Calculated properties

We ran r2SCAN meta-GGA on zuktamrurite (FeP₂) and found that its me* is 1.27 mₑ.
We ran DFT (PBE) on LiBaLuTeO6 (space group F-43m) (remark: doubtful) and found that its harmonic mean of the directional hole effective masses is 1.071 mₑ.
We ran DFT (PBE) on Nb₂W₂Mo (space group I4/mmm) (ε_biax = +4.5% in the (001) plane) and found that its electronic density of states near the Fermi level (within about 0.2 eV) is 0.603 states/eV per atom, its elastic strain energy is 88.49 meV atom⁻¹ and its mean in-plane stress (negative in compression) is 17.16 GPa.
When AgAuSSe (space group R3m) is calculated with DFT (PBE) (remark: doubtful: it includes the strain energy of another functional's geometry), the heat of formation is 0.11 eV per atom.
In experiments on CaSb2O6 (P-31m), the band gap is 3.6 eV (layered structure). We ran r2SCAN meta-GGA on rosiaite-type CaSb₂O₆ and found that its calculated bandgap energy is 3.42 eV.
Experimentally, HfO2 (monoclinic, P21/c) has a band gap of 5.7 eV. When t-HfO₂ is calculated with DFT (PBE), the calculated bandgap energy is 4.60 eV.
When TiSi3O8 (space group P3m1) (+1.5% biaxial strain in the (10-10) plane) is calculated with rigid-ion Morse (force field), the elastic strain energy is 4.535 meV atom⁻¹ and the mean in-plane stress (negative in compression) is 3.121 GPa.
We ran DFT (PBE) on ZrCr₂Nb₂N₅ (space group Imm2) (remark: not the ground state) and found that its V/N is 10.4 Å3/atom.
We ran DFT (PBEsol) on Ca₂TiSnO₆ (space group P4/mmm) (remark: doubtful) and found that its me* is 0.63 mₑ.
When inverse spinel NiGa₂O₄ (space group Imma) is calculated with PBE+U, the V/N is 10.5 Å3/atom.
When TaNbCN (space group P3m1) is calculated with PET-OMat-S (machine-learned potential), the VRH shear modulus G is 147.8 GPa, the VRH Young's modulus is 381.8 GPa, the elastic constant C11 is 530.8 GPa, the elastic constant C12 is 194.7 GPa, the elastic constant C13 is 188.7 GPa and the elastic constant C33 is 545.4 GPa.
When YSi₂TaO₈ (space group I4̄m2) is calculated with DFT (PBE), the me* is 2.03 mₑ.
Experimentally, BN (hexagonal layered, P63/mmc) has a smallest direct gap of 6.36 eV (film, 300 K, photocurrent excitation spectroscopy). When h-BN is calculated with non-SCC DFTB+LJ (tight binding), the calculated lowest direct band-gap energy E_dir is 3.422 eV.
We ran CHGNet 0.3.0 (machine-learned potential) on MgZn2O3 (space group P3m1) (-2% biaxial strain in the (0001) plane) and found that its V/N is 12.1 Å3/atom.
When Cs2GeSnCl6 (space group P4/mmm) is calculated with DFT (PBEsol), the mass density is 3.559 g/cm3, the mean nearest-neighbour distance is 2.869 angstrom, the lattice parameter a is 5.394 angstrom, the c is 10.74 angstrom and the average distance from the Ge site to its 6 nearest neighbors is 2.659 angstrom.
Experimentally, NdVO3 (Pm-3m) has a = 3.89 Å (diffraction). Experimentally, NdVO3 (perovskite, Pnma) has a density of 6.868 g/cm³ (from unit-cell volume). When NdVO3 (space group Pm-3m) is calculated with DFT (PBEsol), the mass density is 7.334 g/cm3, the mean nearest-neighbour distance is 2.060 angstrom, the lattice parameter a is 3.804 angstrom and the average distance from the V site to its 6 nearest neighbors is 1.902 angstrom.
When L12 PdNi₃ (space group Pm3̄m) is calculated with EAM (force field) (remark: without LO-TO splitting), the top zone-centre optical mode is 280 cm⁻¹.
We ran MACE-MPA-0+D3(BJ) (machine-learned potential) on SrCaHf2O6 (space group Cmmm) (remark: without LO-TO splitting) and found that its top zone-centre optical mode is 786 cm⁻¹.
When rutile IrO₂ (-2% strain applied along the [110] axis) is calculated with PET-OMat-S (machine-learned potential), the elastic strain energy is 5.660 meV atom⁻¹ and the applied uniaxial stress (σ > 0 for tension) is -8.486 GPa.
When SnSi₄C₅ (space group P3m1) is calculated with rSCAN, the calculated lowest direct band-gap energy E_dir is 2.679 eV.
We ran DFT (PBE) on In₈GeSiO₁₆ (space group P1̄) (at 6 gigapascals) (remark: doubtful) and found that its harmonic mean of the directional hole effective masses is 4.736 mₑ.
We ran HSE06@PBE on CdZnTeSe (space group R3m) (+2.4% shear strain between [1-100] and [0001]) and found that its calculated lowest direct band-gap energy E_dir is 1.533 eV.
We ran DFT (PBEsol) on GaAlAsP (space group Pmm2) (at 3 gigapascals) and found that its longest P–X distance (X = first-shell neighbor) is 2.352 angstrom and its relative volume variation is -3.492 %.
We ran DFT (PBE) on RbCl (space group Pm-3m) (+3.6% uniaxial strain along [110]) and found that its elastic strain energy is 1.842 meV atom⁻¹ and its applied uniaxial stress (σ > 0 for tension) is 0.504 GPa.